Experiment gives unstrained WO3 (P21/c) a density of 7.16 g/cm³.
Q: What does r2SCAN give for WO3 (tungsten trioxide) (Cmcm, No. 63) (uniaxially strained by +3.6% along [001])?
A: The cell parameter a is 5.417 Å, the lattice parameter b is 5.444 Å, the cell length c is 7.750 Å, the density is 6.739 g/cm³, the mean distance to the closest neighbouring atom is 1.835 Å and the shortest W–neighbor distance in the first coordination shell is 1.797 Å.

Task: estimate the SevenNet-0+D3(BJ) (machine-learned potential) result for Ga4Se3S (P3m1, No. 156) ((0001) plane strained biaxially by -1%).
Answer: mean atomic volume 23.5 Å³/atom

Q: What does r2SCAN give for In4PAs2Sb (Amm2, No. 38) (uniaxially strained by -1.6% along [010])?
A: The mean atomic volume is 29.2 Å³/atom.

Task: estimate the rev-vdW-DF2 result for Bi2SiWO8 (Pm) (remark: doubtful).
Answer: me* 1.16 m_0

Experiment gives unstrained MgCl2 (R-3m) a volume of 21.88 Å³/atom (diffraction).
Q: What does PBE+D2 give for α-magnesium chloride (R-3m, No. 166) ((0001) plane strained biaxially by +1.2%)?
A: The mean atomic volume is 23.2 Å³/atom.

Q: What does MACE-MPA-0+D3(BJ) (machine-learned potential) give for HfSn3O8 (Cm, No. 8)?
A: The formation energy per atom is -2.24 eV per atom.

In the lab, Mg2GeO4 (spinel, Fd-3m) shows an optical gap of 5.1 eV (film, spectroscopic ellipsometry).
Q: What does HSE06@PBE give for Mg2GeO4 (magnesium orthogermanate) (P-3m1, No. 164) ((0001) plane strained biaxially by -0.5%)?
A: The calculated band gap Eg is 5.14 eV.

Task: estimate the MACE-MPA-0 (machine-learned potential) result for In5AlP6 (P-4m2, No. 115) (under uniaxial strain of +2.4% in the [001] direction, other dimensions fixed).
Answer: elastic strain energy 4.526 meV/atom and uniaxial stress (tension positive) 2.350 GPa

Task: estimate the PBE result for ZrSiC2 (R3m, No. 160) (uniaxially strained by +1.6% along [0001]).
Answer: me* 0.49 m_0

Q: What does PBEsol+D3 give for In2AsSb (P3m1, No. 156)?
A: The mean atomic volume is 31.3 Å³/atom.

When SiC (3C, F-43m) at ambient pressure is measured, the static permittivity is 9.7 (300 K).
Q: What does PBE give for 3C-silicon carbide (F-43m, No. 216) (5 GPa)?
A: The static dielectric constant is 10.2.

Q: What does r2SCAN give for TiZrC2 (R-3m, No. 166)?
A: The electronic DOS in a window of about ±0.2 eV centered on the Fermi energy is 0.132 states/eV per atom.

Q: What does r2SCAN give for Pt3Zn3SnSb (Pmm2, No. 25) (remark: doubtful: it includes the strain energy of another functional's geometry)?
A: The formation energy per atom is -0.23 eV per atom.

Q: What does PBEsol give for TiSn3S4Se4 (Cm, No. 8)?
A: The formation energy per atom is -0.55 eV per atom.

Task: estimate the PBEsol result for YbSi (Cmcm, No. 63) (uniaxially strained by +0.8% along [100]).
Answer: electronic DOS in a window of about ±0.2 eV centered on the Fermi energy 0.404 states/eV per atom, mean Fermi velocity ⟨vF⟩ 3.701 10⁵ m/s, elastic strain energy 0.375 meV/atom and uniaxial stress (tension positive) 0.690 GPa

Q: What does r2SCAN+D4 give for LiBiO2 (P4mm) (+4.5% biaxial strain in the (100) plane) (remark: doubtful: the cell's symmetry or starting geometry may have kept it from a lower structure)?
A: The elastic strain energy is 1.254 meV/atom and the average in-plane normal stress (+ tensile, − compressive) is 0.501 GPa.

Task: estimate the PET-OMat-S (machine-learned potential) result for PbAl2S4 (Cccm, No. 66) ((001) plane strained biaxially by +2%).
Answer: mean atomic volume 24.4 Å³/atom

Task: estimate the PBEsol result for Ge9Si (R3m) (-1.5% biaxial strain in the (0001) plane, other dimensions held).
Answer: elastic strain energy 6.363 meV/atom and average in-plane normal stress (+ tensile, − compressive) -2.962 GPa

Q: What does HSE06 give for YSc2InN4 (Pmm2, No. 25) ((001) plane strained biaxially by +2%)?
A: The calculated band gap Eg is 1.80 eV.

Task: estimate the MACE-MPA-0 (machine-learned potential) result for Sr2BiTaO6 (P21/c, No. 14).
Answer: mean atomic volume 15.2 Å³/atom

Q: What does PBEsol give for a 2D form of Pt4S5Te2Se (with the lattice vectors of Sn4S5Te2Se) (remark: doubtful)?
A: The conduction band minimum below the vacuum level is 4.36 eV.

Measurements on AuAgCd2 (Fm-3m) find a volume of 18.35 Å³/atom (diffraction).
Task: estimate the optB88-vdW result for AuAgCd2 (Fm-3m).
Answer: mean atomic volume 19.5 Å³/atom

Task: estimate the PBEsol result for HgZnTe2 (P-4m2, No. 115).
Answer: lowest q = 0 optical phonon frequency ν_opt (minus sign if imaginary) 26.54 cm-1

Q: What does PBE give for a sheet of SnSe?
A: The IP is 4.61 eV.